Calculated properties

TlI (F-43m); r2SCAN+rVV10; atomic volume 59 Å3/atom [experiment: TlI (Pm-3m): volume 36.99 Å³/atom (diffraction)]
AlGa2InSb4 (Cm, monoclinic); PET-OMat-S (machine-learned potential); atomic volume 32 Å3/atom
MoW2Nb (Pmmm, orthorhombic); PET-OMat-S (machine-learned potential); atomic volume 17 Å3/atom
zinc-blende SiGe; SevenNet-l3i5 (machine-learned potential); atomic volume 22 Å3/atom
Eu4NaB3N6 (Im-3m, cubic); PBE+U; atomic volume 15 Å3/atom
NiAs-type CrSb (P63/mmc); revTPSS; atomic volume 20 Å3/atom [experiment: volume 19.88 Å³/atom (diffraction)]
NbP (niobium phosphide) (I4_1md, tetragonal); optB88-vdW; atomic volume 16 Å3/atom
rhombohedral AlLaO3 (R-3c); GGA-PBEsol; atomic volume 11 Å3/atom [experiment: volume 10.85 Å³/atom (diffraction)]
Li5AuCl6 (R3, rhombohedral), uniaxially strained by +2.4% along [0001]; GGA-PBE; atomic volume 22 Å3/atom
AlGa3Sb4 (R3m, rhombohedral); GGA-PBE; atomic volume 31 Å3/atom
Cd3AgRu3Co (P4mm, tetragonal); WC (remark: doubtful); atomic volume 16 Å3/atom
WSiC2 (P63mc), -2% biaxial strain in the (11-20) plane; GGA-PBEsol; atomic volume 11 Å3/atom
Heusler Ru2AlTi (Fm-3m, cubic); MACE-MPA-0 (machine-learned potential); atomic volume 14 Å3/atom
zinc-blende GaN (F-43m); GGA-PBE; atomic volume 12 Å3/atom [experiment: GaN (P63mc): volume 11.52 Å³/atom (diffraction)]
YInN2 (R3m, rhombohedral); BLYP; atomic volume 18 Å3/atom
RbNbF3 (Pm-3m), at 12 GPa; GGA-PBEsol; atomic volume 14 Å3/atom
HfTiO4 (hafnium titanate) (P2_1, monoclinic), uniaxially strained by +2% along [001]; PET-OMat-S (machine-learned potential); atomic volume 11 Å3/atom
rock-salt barium telluride; PBE+D3(BJ); atomic volume 42 Å3/atom [experiment: volume 42.62 Å³/atom (diffraction)]
CsCl-type CaHg (Pm-3m); MACE-MPA-0 (machine-learned potential); atomic volume 28 Å3/atom
B3NP2 (P3m1, trigonal); PET-MAD-S 1.6 (machine-learned potential); atomic volume 10 Å3/atom
MnInO3 (P6_3/mmc, hexagonal); GGA-PBEsol (remark: not the ground state); atomic volume 12 Å3/atom
Al2GaP3 (P3m1, trigonal); GGA-PBEsol; atomic volume 20 Å3/atom
In2PAs (P-4m2, tetragonal), uniaxially strained by -2% along [001]; SevenNet-l3i5+D3(BJ) (machine-learned potential); atomic volume 27 Å3/atom
SnGeSi6 (Amm2, orthorhombic); GFN1-xTB (tight binding); atomic volume 23 Å3/atom